Simulation summary

Formula	Space group	System	Functional	Remark	Result	experiment
Ru₄Al₃Ge	P4/mmm, tetragonal	-	PET-OMat-S (machine-learned potential)	-	formation energy per atom -0.5 eV per atom	-
In4SnO8	C2/m	-	LDA	doubtful: it includes the strain energy of another functional's geometry	formation energy per atom -1.9 eV per atom	-
ordered SrAgP₀.₅Sb₀.₅	Amm2, orthorhombic	-	r²SCAN	-	density of states within about 0.4 eV of the Fermi energy 0.056 states/eV per atom	-
Sr₂LuSbO₆	C2/m, monoclinic	on the lattice of Sr2LuBiO6	r²SCAN0	-	computed VBM–CBM gap 6.1 eV	-
LaLiSTe	R-3m	-0.75% biaxial strain in the (10-10) plane	HSE06	-	wavenumber of the lowest-lying optical phonon at the Brillouin zone centre (negative if imaginary) 52.90 1/cm	-
ZnGeN2	I-42d	-0.5% biaxial strain in the (001) plane	r²SCAN	-	E_strained − E_unstrained 0.477 meV atom⁻¹; average in-plane normal stress (+ tensile, − compressive) -1.226 GPa	-
GeSi₅C₆	P3m1, trigonal	-	r²SCAN+D3(BJ)	-	mean atomic volume 10 Å³/atom	-
TaPt2	Immm	at 3 GPa	r²SCAN+SOC	-	density of states within about 0.2 eV of the Fermi energy 0.502 states/eV per atom; Fermi velocity averaged over the Fermi surface 6.084 10⁵ m/s	-
Ta3Ru4Cu	Pmmm	-	HISS	-	mean atomic volume 15 Å³/atom	-
LiIrTe₂	P3̄m1, trigonal	+6.75% shear strain between [11-20] and [1-100]	HSE06	-	computed VBM–CBM gap 0.3 eV	-
ordered In₀.₄Ga₀.₂Al₀.₄Sb	R3m, rhombohedral	-	r²SCAN	-	wavenumber of the lowest-lying optical phonon at the Brillouin zone centre (negative if imaginary) 29.02 1/cm; direction-averaged lattice contribution to the thermal conductivity at 300 K 14.21 W/(m·K); lattice contribution to the thermal conductivity normal to the c axis at 300 K 16.70 W/(m·K); directionally averaged lattice thermal conductivity at 300 K without isotope scattering 14.41 W/(m·K)	-
GeSi₂	I4̄m2, tetragonal	-2.4% uniaxial strain along [001]	GFN1-xTB (tight binding)	-	mean atomic volume 23 Å³/atom	-
TaNiSi	C2/m, monoclinic	-	SevenNet-0 (machine-learned potential)	-	G_Hill 45.22 GPa; E_VRH 126.2 GPa; Hill-averaged Poisson ratio 0.396; polycrystalline longitudinal elastic wave velocity vl 4.931 km s⁻¹; shear sound speed (polycrystalline) 2.047 km s⁻¹; Debye temperature from elastic constants 287.9 K	-
PdB₂O₄	C2/c, monoclinic	-	vdW-DF2	-	mean atomic volume 10 Å³/atom	PdB2O4 (I-42d): volume = 9.24 Å³/atom (diffraction)
ZrAuZn	P63/mmc	-	r²SCAN	-	bulk resistivity at room temperature 27 μΩ-cm	-
Ni₃Cu	P4/mmm, tetragonal	-	vdW-DF	doubtful: it includes the strain energy of another functional's geometry	formation energy per atom 0.1 eV per atom	-
Cu₃UO₄	I4/mmm, tetragonal	-	r²SCAN	-	formation energy per atom -1.5 eV per atom	-
Hf3NbCN3	Pmmm	-	HSE06	-	K0 285 GPa	-
CuZn2AlS4	I-4	-	PBEsol	-	mh* (harmonic average over directions) 0.534 m₀; G_Hill 35.25 GPa; E_VRH 92.86 GPa; second-order elastic constant C11 113.6 GPa; second-order elastic constant C12 70.77 GPa	-
Zr₃MoC₂N₂	P6̄m2, hexagonal	-	PBEsol	-	K0 279 GPa	-
Rb₂Sc₂F₄BrCl₃	I4mm, tetragonal	-	HSE06	doubtful	conduction-band effective mass 1.64 m₀	-
K3Ag3BiP	R3m	-	DD-r²SCANH	-	computed VBM–CBM gap 2.0 eV	-
ordered W₀.₅Mo₀.₅O₃	R3m, rhombohedral	-	PBEsol	-	mean atomic volume 14 Å³/atom	-
BaPb2O3	Immm	-	r²SCAN	-	computed VBM–CBM gap 1.1 eV	-